Calculated properties

compound; space group; system; theory; remark; result; measured
Hf₄Sc₁₀MgO₂₄; P1̄; spin polarization neglected; r²SCAN; -; E_f -3.75 eV/atom; -
Ac3P2S; Immm; (001) surface; r²SCAN; -; work function φ 1.91 eV; -
V₅Ge₃B; P6₃/mcm; -; r²SCAN; -; "modulus of rigidity (G) 128 GPa; Young's modulus (Y) 293 GPa"; -
Hg13Cd2; R-3m; -; r²SCAN; -; net magnetic moment μ 0.00 μB per atom; -
Ta2NbS6; Cmcm; -; r²SCAN; -; V/N 20.5 A^3/atom; -
Al₂Fe₃V(101̄3) slab; P3̄m1; -; r²SCAN; -; work function φ 4.49 eV; -
ZrAl₄O₈(201̄) slab; C2/m; -; r²SCAN; -; IP 8.15 eV; -
Cu₂AgAsTe₄(114) slab; I4̄2m; -; r²SCAN+rVV10; -; surface formation energy 0.46 J/m^2; -
Mo₄W₅(332) slab; I4/mmm; slab: large; r²SCAN; -; r²SCAN ΔE_ads(F) -2.19 eV; -
Ga₁₆FeBi₇S₃₂; I4; -; r²SCANh; -; V/N 24.5 A^3/atom; -
AlB₁₅Se₁₆; Cm; -; r²SCAN+D4; -; net magnetic moment μ 0.00 μB per atom; -
B2 OsTi(111) slab; -; -; r²SCAN; -; surface formation energy 3.54 J/m^2; -
Ga₂AgLiS₄; I4̄; Vac_Ag⁰ center, under silver-rich conditions; r²SCAN+rVV10; -; E_f 1.45 eV; -
Cd₂SeS(010) slab; Pna2₁; -; r²SCAN; -; surface formation energy 0.37 J/m^2; -
AcZn; Pm-3m; -; r²SCAN; -; net magnetic moment μ 0.00 μB per atom; -
Ru₂MgO₆; P4₂/mnm; Bᵢ center; r²SCAN; -; "ΔV_rel(B_i) 4.1 Å^3; change in the cell's net magnetic moment due to a single boron interstitial 2.13 Bohr magnetons"; -
CaGe₂O₅; Cmce; -; r²SCAN+rVV10; -; net magnetic moment μ 0.00 μB per atom; -
3R-niobium diselenide; -; -; r²SCAN+rVV10; the magnetic order is undecided; "maximum local magnetic moment 0.54 Bohr magnetons; μ_0M_s 0.15 T; Fermi-level spin polarization magnitude 71 %; energy of the lowest non-ferromagnetic order relative to the ferromagnetic state 3 meV per magnetic atom"; -
LaNaSb; P6₃/mmc; -; r²SCAN; -; net magnetic moment μ 0.00 μB per atom; -
tetragonal calcium titanium oxide; I4/mcm; -; the study of doping limits (r²SCAN, against HSE06's band edges); -; n-type doping limit below the conduction band minimum -0.65 eV; -
SiSe₂ (silicon diselenide); P2₁/c; Pb_Se center; the study of a defect (r²SCAN+rVV10, along one configuration coordinate); -; "full width at half maximum of the defect emission at 300 K 0.38 eV; defect electron-phonon coupling strength (Huang-Rhys S) 22.4"; -
Ga₂ZnGeN₄; Pmn2₁; -; HSE; -; "theoretical Eg^dir 3.19 eV; theoretical energy gap including spin-orbit interaction 3.19 eV"; Ga2ZnGeN4 (alloy, P63mc): band gap 3.02 eV
ZnPdSr₂; R3m; -; r²SCAN+rVV10; -; "ρ 4.40 g/cm³; ΔE vs. competing phases -26 meV per atom; E_coh per atom 2.95 eV/atom; electronic DOS g(EF) 0.55 per eV per atom"; -
PtBi₇Sb₂₄Se₄₈; P1; -; r²SCAN+rVV10; -; V/N 28.3 A^3/atom; -
Zr5In3Si; P63/mcm; (0001) surface; r²SCAN+rVV10; -; work function φ 3.73 eV; -
MoTm₂O₆; C2/c; -; r²SCAN; -; "modulus of rigidity (G) 61 GPa; Young's modulus (Y) 159 GPa"; -
BaZnC₂O₆; R3̄; -; r²SCAN; -; net magnetic moment μ 0.00 μB per atom; -
Y₅Ge₆(151) slab; Cmmm; -; r²SCAN; -; surface formation energy 0.90 J/m^2; -
GaZnBa; Imm2; -; r²SCAN+rVV10; -; "modulus of rigidity (G) 17 GPa; Young's modulus (Y) 44 GPa"; -
Sn₂AuPtBa(113) slab; P4/nmm; -; r²SCAN; -; surface formation energy 0.80 J/m^2; -
Mg3TaPt12; P4/mmm; -; r²SCAN; -; net magnetic moment μ 0.00 μB per atom; -
gamma′-NiFe₃N; -; -; r²SCAN; -; formation energy of the most stable exchange antisite pair -0.08 eV; -